First-principles data

With DFT (r2SCAN), we obtain for Fe3RhSi4 in R3 (remark: doubtful) a Voigt–Reuss–Hill shear modulus of 69.44 GPa, a polycrystalline Young's modulus (Hill) of 187.5 GPa, an elastic stiffness constant C11 of 306.6 GPa, an elastic stiffness constant C12 of 187.5 GPa, an elastic stiffness constant C13 of 127.6 GPa and an elastic stiffness constant C33 of 374.8 GPa.

With PET-OMat-S (machine-learned potential), we obtain for MgErCu2 in Fm-3m (remark: not the ground state) a Voigt–Reuss–Hill shear modulus of 21.83 GPa, a polycrystalline Young's modulus (Hill) of 59.35 GPa, an elastic stiffness constant C11 of 96.19 GPa, an elastic stiffness constant C12 of 57.37 GPa, an elastic stiffness constant C44 of 23.62 GPa and a Poisson's ratio (Voigt–Reuss–Hill average) of 0.359.

With PET-OMat-S (machine-learned potential), we obtain for orthorhombic Co3Fe3Cu2 in Cmmm a Voigt–Reuss–Hill shear modulus of 66.22 GPa, a polycrystalline Young's modulus (Hill) of 175.4 GPa, a Poisson's ratio (Voigt–Reuss–Hill average) of 0.324, a polycrystalline longitudinal elastic wave velocity vl of 5.450 km s⁻¹, a transverse acoustic velocity vT in polycrystalline form of 2.779 km s⁻¹ and a Debye temperature ΘD from the average sound velocity of 411.8 K.

With MACE-MPA-0 (machine-learned potential), we obtain for orthorhombic Ti6CrMn5 in Cmmm a Voigt–Reuss–Hill shear modulus of 61.42 GPa, a polycrystalline Young's modulus (Hill) of 163.2 GPa, a Poisson's ratio (Voigt–Reuss–Hill average) of 0.328, a polycrystalline longitudinal elastic wave velocity vl of 6.138 km s⁻¹, a transverse acoustic velocity vT in polycrystalline form of 3.103 km s⁻¹ and a Debye temperature ΘD from the average sound velocity of 436.9 K.

With PET-MAD-S 1.6 (machine-learned potential), we obtain for cubic V12SnAs3 in Fm-3 a Voigt–Reuss–Hill shear modulus of 93.19 GPa, a polycrystalline Young's modulus (Hill) of 239.5 GPa, an elastic stiffness constant C11 of 352.4 GPa, an elastic stiffness constant C12 of 102.1 GPa, an elastic stiffness constant C44 of 76.39 GPa and a Poisson's ratio (Voigt–Reuss–Hill average) of 0.285.

With SevenNet-l3i5 (machine-learned potential), we obtain for trigonal InCdTiCl6 in P312 a Voigt–Reuss–Hill shear modulus of 5.46 GPa, a polycrystalline Young's modulus (Hill) of 14.77 GPa, an elastic stiffness constant C11 of 32.11 GPa, an elastic stiffness constant C12 of 19.11 GPa, an elastic stiffness constant C13 of 10.75 GPa and an elastic stiffness constant C33 of 16.95 GPa.

With PET-OMat-S+D3(BJ) (machine-learned potential), we obtain for rhombohedral BiScCl6 in R-3 a Voigt–Reuss–Hill shear modulus of 16.31 GPa, a polycrystalline Young's modulus (Hill) of 40.78 GPa, an elastic stiffness constant C11 of 46.47 GPa, an elastic stiffness constant C12 of 12.55 GPa, an elastic stiffness constant C13 of 20.17 GPa and an elastic stiffness constant C33 of 47.39 GPa.

With DFT (PBEsol), we obtain for Al2BP2As in I-4m2 a Voigt–Reuss–Hill shear modulus of 53.35 GPa, a polycrystalline Young's modulus (Hill) of 135.3 GPa, an elastic stiffness constant C11 of 175.3 GPa, an elastic stiffness constant C12 of 36.44 GPa and an elastic stiffness constant C13 of 68.38 GPa.

In experiments on PtNi4Al5 (alloy, Pm-3m), the Young's modulus is 184 GPa (scanning acoustic microscopy and depth-sensing indentation). With SevenNet-l3i5 (machine-learned potential), we obtain for tetragonal PtNi4Al5 in P4/m a Voigt–Reuss–Hill shear modulus of 32.21 GPa, a polycrystalline Young's modulus (Hill) of 90.57 GPa, an elastic stiffness constant C11 of 211.8 GPa, an elastic stiffness constant C12 of 117.6 GPa, an elastic stiffness constant C13 of 153.7 GPa and an elastic stiffness constant C33 of 171.2 GPa.

Calculations on orthorhombic SrIrNi in Imma with PET-OMat-S (machine-learned potential) yield a Voigt–Reuss–Hill shear modulus of 52.32 GPa, a polycrystalline Young's modulus (Hill) of 135.7 GPa, a Poisson's ratio (Voigt–Reuss–Hill average) of 0.297, a polycrystalline longitudinal elastic wave velocity vl of 4.194 km s⁻¹, a transverse acoustic velocity vT in polycrystalline form of 2.255 km s⁻¹ and a Debye temperature ΘD from the average sound velocity of 284.9 K.

Calculations on orthorhombic Sc3ZnN in Cmcm with MACE-MPA-0 (machine-learned potential) yield a Voigt–Reuss–Hill shear modulus of 52.44 GPa, a polycrystalline Young's modulus (Hill) of 130.4 GPa, a Poisson's ratio (Voigt–Reuss–Hill average) of 0.243, a polycrystalline longitudinal elastic wave velocity vl of 6.113 km s⁻¹, a transverse acoustic velocity vT in polycrystalline form of 3.561 km s⁻¹ and a Debye temperature ΘD from the average sound velocity of 455.6 K.

Calculations on monoclinic Zr2V2B3 in C2/m with PET-OMAD-S (machine-learned potential) yield a Voigt–Reuss–Hill shear modulus of 84.31 GPa, a polycrystalline Young's modulus (Hill) of 210.6 GPa, a Poisson's ratio (Voigt–Reuss–Hill average) of 0.249, a polycrystalline longitudinal elastic wave velocity vl of 6.709 km s⁻¹, a transverse acoustic velocity vT in polycrystalline form of 3.878 km s⁻¹ and a Debye temperature ΘD from the average sound velocity of 539.6 K.

With PET-OMat-S (machine-learned potential), we obtain for cubic Pb2CoWO6 in Fm-3m a Voigt–Reuss–Hill shear modulus of 47.84 GPa, a polycrystalline Young's modulus (Hill) of 128.7 GPa, an elastic stiffness constant C11 of 183.7 GPa, an elastic stiffness constant C12 of 116.2 GPa, an elastic stiffness constant C44 of 60.41 GPa and a Poisson's ratio (Voigt–Reuss–Hill average) of 0.345.

With DFT (r2SCAN), we obtain for orthorhombic Pb2SnS3 in Immm (input structure: Imm2) a Voigt–Reuss–Hill shear modulus of 32.47 GPa, a polycrystalline Young's modulus (Hill) of 82.04 GPa, a Poisson's ratio (Voigt–Reuss–Hill average) of 0.263, a polycrystalline longitudinal elastic wave velocity vl of 3.883 km s⁻¹ and a transverse acoustic velocity vT in polycrystalline form of 2.201 km s⁻¹.

Calculations on tetragonal Hg4SSe2Te in P-4m2 with DFT (PBEsol) yield a Voigt–Reuss–Hill shear modulus of 14.15 GPa, a polycrystalline Young's modulus (Hill) of 38.83 GPa, an elastic stiffness constant C11 of 76.28 GPa, an elastic stiffness constant C12 of 31.79 GPa, an elastic stiffness constant C13 of 45.02 GPa and an elastic stiffness constant C33 of 58.94 GPa.

Calculations on hexagonal Zr2FeZn3 in P6_3/mmc with MACE-MPA-0 (machine-learned potential) yield a Voigt–Reuss–Hill shear modulus of 51.10 GPa, a polycrystalline Young's modulus (Hill) of 133.4 GPa, an elastic stiffness constant C11 of 167.6 GPa, an elastic stiffness constant C12 of 93.85 GPa, an elastic stiffness constant C13 of 76.94 GPa and an elastic stiffness constant C33 of 197.0 GPa.

Calculations on hexagonal MoWC2 in P-6m2 (keeping the NbMoC2 lattice) with MACE-MPA-0 (machine-learned potential) yield a Voigt–Reuss–Hill shear modulus of 158.9 GPa, a polycrystalline Young's modulus (Hill) of 411.4 GPa, an elastic stiffness constant C11 of 546.0 GPa, an elastic stiffness constant C12 of 170.1 GPa, an elastic stiffness constant C13 of 220.4 GPa and an elastic stiffness constant C33 of 734.8 GPa.

Calculations on CaTcF6 in P312 with PET-MAD-S 1.6 (machine-learned potential) yield a Voigt–Reuss–Hill shear modulus of 13.35 GPa, a polycrystalline Young's modulus (Hill) of 35.46 GPa, an elastic stiffness constant C11 of 40.02 GPa, an elastic stiffness constant C12 of 22.79 GPa, an elastic stiffness constant C13 of 34.24 GPa and an elastic stiffness constant C33 of 75.56 GPa.

With PET-OMAD-S (machine-learned potential), we obtain for tetragonal Zr4TaC4 in I4/m a Voigt–Reuss–Hill shear modulus of 120.1 GPa, a polycrystalline Young's modulus (Hill) of 295.4 GPa, an elastic stiffness constant C11 of 384.6 GPa, an elastic stiffness constant C12 of 81.22 GPa, an elastic stiffness constant C13 of 80.07 GPa and an elastic stiffness constant C33 of 388.3 GPa.

With PET-MAD-S 1.6 (machine-learned potential), we obtain for orthorhombic HfZr4In in Cmmm a Voigt–Reuss–Hill shear modulus of 32.29 GPa, a polycrystalline Young's modulus (Hill) of 86.21 GPa, a Poisson's ratio (Voigt–Reuss–Hill average) of 0.335, a polycrystalline longitudinal elastic wave velocity vl of 4.017 km s⁻¹, a transverse acoustic velocity vT in polycrystalline form of 2.001 km s⁻¹ and a Debye temperature ΘD from the average sound velocity of 236.5 K.

Calculations on LaMgPO in R-3m with MACE-MPA-0 (machine-learned potential) yield a Voigt–Reuss–Hill shear modulus of 48.80 GPa, a polycrystalline Young's modulus (Hill) of 124.5 GPa, an elastic stiffness constant C11 of 138.1 GPa, an elastic stiffness constant C12 of 64.23 GPa, an elastic stiffness constant C13 of 58.90 GPa and an elastic stiffness constant C33 of 198.1 GPa.

Experiment gives unstrained BaZrO3 (Pm-3m) a Young's modulus of 243 GPa. Experiment gives unstrained BaZrO3 (cubic perovskite, Pm-3m) a shear modulus of 103 GPa. With DFT (r2SCAN), we obtain for rhombohedral BaZrO3 in R-3 (keeping the SrZrO3 lattice) a Voigt–Reuss–Hill shear modulus of 47.42 GPa, a polycrystalline Young's modulus (Hill) of 126.9 GPa, an elastic stiffness constant C11 of 245.5 GPa, an elastic stiffness constant C12 of 137.2 GPa, an elastic stiffness constant C13 of 84.44 GPa and an elastic stiffness constant C33 of 143.9 GPa.

Calculations on monoclinic GaBr2I in C2/m with PET-OMat-S+D3(BJ) (machine-learned potential) yield a Voigt–Reuss–Hill shear modulus of 2.56 GPa, a polycrystalline Young's modulus (Hill) of 6.84 GPa and a Poisson's ratio (Voigt–Reuss–Hill average) of 0.338.

Calculations on Ta5Ge2C3 in R-3m with PET-OMAD-S (machine-learned potential) yield a Voigt–Reuss–Hill shear modulus of 103.2 GPa, a polycrystalline Young's modulus (Hill) of 266.7 GPa, an elastic stiffness constant C11 of 308.4 GPa, an elastic stiffness constant C12 of 132.1 GPa, an elastic stiffness constant C13 of 184.0 GPa and an elastic stiffness constant C33 of 313.0 GPa.

Calculations on cubic NaAg3HfS4 in P-43m with MACE-MPA-0 (machine-learned potential) yield a Voigt–Reuss–Hill shear modulus of 14.94 GPa, a polycrystalline Young's modulus (Hill) of 38.82 GPa, an elastic stiffness constant C11 of 57.19 GPa, an elastic stiffness constant C12 of 19.61 GPa, an elastic stiffness constant C44 of 12.82 GPa and a Poisson's ratio (Voigt–Reuss–Hill average) of 0.299.

Calculations on triclinic AlPO2Se2 in P1 with MACE-MPA-0 (machine-learned potential) yield a Voigt–Reuss–Hill shear modulus of 15.11 GPa, a polycrystalline Young's modulus (Hill) of 36.96 GPa, a Poisson's ratio (Voigt–Reuss–Hill average) of 0.223, a polycrystalline longitudinal elastic wave velocity vl of 3.660 km s⁻¹, a transverse acoustic velocity vT in polycrystalline form of 2.184 km s⁻¹ and a Debye temperature ΘD from the average sound velocity of 258.2 K.

Calculations on hexagonal Ti3Co2Al3 in P-62m with EAM (force field) (remark: doubtful: it relaxed to a cell whose proportions differ from the given one's by over 8%) yield a Voigt–Reuss–Hill shear modulus of 28.34 GPa, a polycrystalline Young's modulus (Hill) of 76.50 GPa, an elastic stiffness constant C11 of 108.3 GPa, an elastic stiffness constant C12 of 69.01 GPa, an elastic stiffness constant C13 of 68.29 GPa and an elastic stiffness constant C33 of 139.1 GPa.

Calculations on Sc2Mn2Ga2C in C2/m with MACE-MPA-0 (machine-learned potential) yield a Voigt–Reuss–Hill shear modulus of 49.82 GPa, a polycrystalline Young's modulus (Hill) of 127.4 GPa, a Poisson's ratio (Voigt–Reuss–Hill average) of 0.279, a polycrystalline longitudinal elastic wave velocity vl of 5.356 km s⁻¹, a transverse acoustic velocity vT in polycrystalline form of 2.965 km s⁻¹ and a Debye temperature ΘD from the average sound velocity of 401.4 K.

With PET-OMat-S (machine-learned potential), we obtain for rhombohedral SrCaNI in R-3m a Voigt–Reuss–Hill shear modulus of 26.84 GPa, a polycrystalline Young's modulus (Hill) of 67.21 GPa, an elastic stiffness constant C11 of 90.22 GPa, an elastic stiffness constant C12 of 32.27 GPa, an elastic stiffness constant C13 of 19.87 GPa and an elastic stiffness constant C33 of 83.60 GPa.

With PET-OMat-S (machine-learned potential), we obtain for Sn6Al2PN in C2/m a Voigt–Reuss–Hill shear modulus of 12.02 GPa, a polycrystalline Young's modulus (Hill) of 33.52 GPa, a Poisson's ratio (Voigt–Reuss–Hill average) of 0.394, a polycrystalline longitudinal elastic wave velocity vl of 3.395 km s⁻¹, a transverse acoustic velocity vT in polycrystalline form of 1.420 km s⁻¹ and a Debye temperature ΘD from the average sound velocity of 169.2 K.

With PET-OMat-S (machine-learned potential), we obtain for Y4Sc3 in I4/mmm a Voigt–Reuss–Hill shear modulus of 16.84 GPa, a polycrystalline Young's modulus (Hill) of 44.31 GPa, an elastic stiffness constant C11 of 68.90 GPa, an elastic stiffness constant C12 of 13.73 GPa, an elastic stiffness constant C13 of 36.47 GPa and an elastic stiffness constant C33 of 49.77 GPa.

With MACE-MPA-0 (machine-learned potential), we obtain for LaAg2BiS4 in P2/m a Voigt–Reuss–Hill shear modulus of 10.79 GPa, a polycrystalline Young's modulus (Hill) of 30.43 GPa, a Poisson's ratio (Voigt–Reuss–Hill average) of 0.411, a polycrystalline longitudinal elastic wave velocity vl of 3.386 km s⁻¹, a transverse acoustic velocity vT in polycrystalline form of 1.319 km s⁻¹ and a Debye temperature ΘD from the average sound velocity of 156.2 K.